Simulation summary

* Cs3CO3Cl (R-3c): r²SCAN+rVV10 rigidity modulus 9 GPa, E 23 GPa
* Cd2MgCaS4 (Pc), (032) surface: r²SCAN+rVV10 surface energy 0.6 J/m^2
* Tl4Hf6B3 (P-3m1): r2SCAN cell volume per atom 20 A^3/atom
* IrLa2SrO6 (P21/c), (11-2) surface: r2SCAN VBM depth below vacuum 3.9 eV
* FeCr11Si24 (C222): r2SCAN formation energy -0.2 eV/atom
* Ho3PON4 (I4/mcm): r²SCAN+rVV10 mass per unit volume 9.59 g/cm³, energy relative to competing phases -34 meV/atom
* Eu6ClF13 (P3): r2SCAN formation energy -4.1 eV/atom
* Ti3NaO2N2 (R-3m): r2SCAN cell volume per atom 10 A^3/atom
* germanium(II) sulfide (Pmmn): r²SCAN+rVV10 cell volume per atom 24 A^3/atom [lab value: GeS (Pnma): volume 20.54 Å³/atom (diffraction)]
* Bi2Rh (P21/c), (11-1) surface: r2SCAN work function φ 4.0 eV
* Sc2O2Te (P21/m): r2SCAN cell volume per atom 17 A^3/atom
* In2SiF6 (Fm-3m): r²SCAN+rVV10 self-trapped hole (STH) binding energy 1.80 eV, ε_STH − ε_VBM 3.87 eV
* InHfB (P-6m2): r2SCAN mass per unit volume 10.17 g/cm³, cohesion energy 5.60 eV/atom, N(EF) 0.411 per eV per atom
* Fe2Mn3Si3 (P63/mcm): r2SCAN formation energy -0.4 eV/atom
* Co3GeSi5 (P3m1): r²SCAN with the RPA's correction RPA-corrected mean E_vac for a set of vacancies 1.18 eV
* Ta2VSe2S4 (Cm), neutral V vacancy: r²SCAN+rVV10 M_tot(with vacancy) − M_tot(pristine) 1 μ_B